Simulation summary

Within PBE, a neutral Cu-on-Pt antisite (Cu_{Pt}) in L1₁-ordered CuPt (supercell size: 32 atoms) is found to have an electronic DOS in a window of about ±0.4 eV centered on the Fermi energy of 0.520 states/eV per atom.
Within PBE, N replacing O (N_{O}) in CaO₄Pd₃ (space group Pm3̄n, cubic) (1 of 16 replaced) (remark: doubtful) is found to have an electronic DOS in a window of about ±0.4 eV centered on the Fermi energy of 0.248 states/eV per atom.
Within PBE, B32 sodium thallide is found to have an electronic DOS in a window of about ±0.4 eV centered on the Fermi energy of 0.424 states/eV per atom.
Within PBEsol, Ga substituting for Ge (next to 4 Ge) in SnGe3 (space group P3m1) (1 in 27) is found to have an electronic DOS in a window of about ±0.4 eV centered on the Fermi energy of 0.121 states/eV per atom.
CuCr2Se4 (space group I41/amd) was studied in r²SCAN, where its electronic DOS in a window of about ±0.4 eV centered on the Fermi energy equals 0.290 states/eV per atom, its spin polarization around the Fermi energy equals 51.71 % and its maximum atom-resolved spin moment equals 2.733 μ_B. Experiment gives CuCr2Se4 (spinel, Fd-3m) an ordered moment of 2.3179 μB (for Cr, 298 K, B site).
Within LAK, a neutral As vacancy (V_{As}) in AsGa₃Sb₂ (space group P3m1, trigonal) (supercell size: 24 atoms) (remark: doubtful) is found to have an electronic DOS in a window of about ±0.4 eV centered on the Fermi energy of 0.137 states/eV per atom.
Within PBEsol, Ag substituting for In in L12 Pt3In (space group Pm-3m) (1 in 8) is found to have an electronic DOS in a window of about ±0.4 eV centered on the Fermi energy of 0.724 states/eV per atom.
NbSi₈V₂W (space group Pmmm, orthorhombic) was studied in PW91, where its electronic DOS in a window of about ±0.4 eV centered on the Fermi energy equals 0.344 states/eV per atom.
Within r²SCAN, CN₃Zr₄ (space group R3̄m, rhombohedral) is found to have an electronic DOS in a window of about ±0.4 eV centered on the Fermi energy of 0.291 states/eV per atom.
Within PBEsol, Pd replacing Pt (Pd_{Pt}) in NiPtSi (space group F4̄3m, cubic) (1 of 8 replaced) is found to have an electronic DOS in a window of about ±0.4 eV centered on the Fermi energy of 0.443 states/eV per atom.
Within GFN1-xTB (tight binding), In replacing Ge (In_{Ge}) (site 5 of 7) in CGe₇ (space group P3m1, trigonal) (1 of 28 replaced) (remark: doubtful: the cells may differ in a second way, such as a distortion that only some of them made, so their differences needn't come from the stated change) is found to have an electronic DOS in a window of about ±0.4 eV centered on the Fermi energy of 0.253 states/eV per atom.
sodium iron arsenide (NaFeAs) (space group P4/nmm, tetragonal) was studied in r2SCAN+rVV10, where its electronic DOS in a window of about ±0.4 eV centered on the Fermi energy equals 0.523 states/eV per atom.
lacunar spinel GaS₈V₄ (space group F4̄3m, cubic) was studied in LDA, where its electronic DOS in a window of about ±0.4 eV centered on the Fermi energy equals 0.698 states/eV per atom and its maximum atom-resolved spin moment equals 0.000 μ_B. When GaS8V4 (R3m) is measured, the ordered moment is 0.3 μB (for V, the larger of two sites' moments, at 1.5 K, by neutron diffraction, on a powder).
A neutral Ni vacancy in NiAl2O4 (space group Fddd) (28-atom cell) was studied in rev-vdW-DF2, where its electronic DOS in a window of about ±0.4 eV centered on the Fermi energy equals 0.308 states/eV per atom, its spin polarization around the Fermi energy equals -73.38 %, its net spin magnetisation per cell equals 8.021 μ_B and its maximum atom-resolved spin moment equals 1.804 μ_B.
Within WC, B2 AlRh (remark: doubtful) is found to have an electronic DOS in a window of about ±0.4 eV centered on the Fermi energy of 0.296 states/eV per atom.
Within r²SCAN, cubic rhenium(VI) oxide (remark: doubtful) is found to have an electronic DOS in a window of about ±0.4 eV centered on the Fermi energy of 0.277 states/eV per atom.
Ge replacing Al (Ge_{Al}) in AlB₂GaW₂ (space group C2, monoclinic) (1 of 5 replaced) was studied in r2SCAN+SOC, where its electronic DOS in a window of about ±0.4 eV centered on the Fermi energy equals 0.203 states/eV per atom.
IrAl5Cu (space group P-6m2) was studied in r²SCAN, where its electronic DOS in a window of about ±0.4 eV centered on the Fermi energy equals 0.378 states/eV per atom.
Ga replacing Si (Ga_{Si}) (site 1 of 2) in C₄MoSi₂W (space group P3m1, trigonal) (1 of 8 replaced) was studied in PBEsol, where its electronic DOS in a window of about ±0.4 eV centered on the Fermi energy equals 0.395 states/eV per atom.
A15 Nb3Ge (space group Pm-3n) was studied in PBEsol (remark: doubtful), where its electronic DOS in a window of about ±0.4 eV centered on the Fermi energy equals 1.038 states/eV per atom.
Heusler Ni2MnSn (space group Fm-3m) was studied in LAK, where its electronic DOS in a window of about ±0.4 eV centered on the Fermi energy equals 0.555 states/eV per atom, its spin polarization around the Fermi energy equals -37.63 % and its maximum atom-resolved spin moment equals 3.870 μ_B.
A neutral Cu-on-As antisite (Cu_{As}) in AsCuEu (space group P6₃/mmc, hexagonal) (supercell size: 24 atoms) was studied in LDA (remark: doubtful), where its electronic DOS in a window of about ±0.4 eV centered on the Fermi energy equals 1.363 states/eV per atom and its spin polarization around the Fermi energy equals 72.89 %.
Within rSCAN, MoNbS₄ (space group Pmma, orthorhombic) (remark: doubtful) is found to have an electronic DOS in a window of about ±0.4 eV centered on the Fermi energy of 0.430 states/eV per atom.
Cu substituting for Mn in Mn2AgAl (space group P4/mmm) (6.25% Cu) was studied in LDA (remark: not the ground state), where its electronic DOS in a window of about ±0.4 eV centered on the Fermi energy equals 0.850 states/eV per atom, its spin polarization around the Fermi energy equals -18.74 %, its net spin magnetisation per cell equals 38.38 μ_B and its maximum atom-resolved spin moment equals 2.577 μ_B.